DFT (r2SCAN) run on CdHfMgB3 in P-3m1 finished: volume = 12.6 Å³ per atom
DFT (r2SCAN) run on AlMg3Ca2 in P6_3/mmc finished: volume = 26.0 Å³ per atom
HSE06+D3 run on LuOI in P4/nmm finished: volume = 21.7 Å³ per atom; vs measured: volume = 22.80 Å³/atom (293 K, diffraction)
DFT (r2SCAN) run on Tl8B2Se6BrCl in Cm finished: volume = 30.3 Å³ per atom
DFT (r2SCAN) run on Sc4TbS5 in I4/m finished: volume = 18.4 Å³ per atom
DFT (PBEsol) run on RhOsTi2 in Fm-3m finished: volume = 14.4 Å³ per atom
r2SCAN+rVV10 run on RhSb in P63/mmc finished: volume = 19.0 Å³ per atom; vs measured: RhSb (Pnma): volume = 18.26 Å³/atom (diffraction)
DFT (r2SCAN) run on Li2GeSiO5 in Cm finished: volume = 13.9 Å³ per atom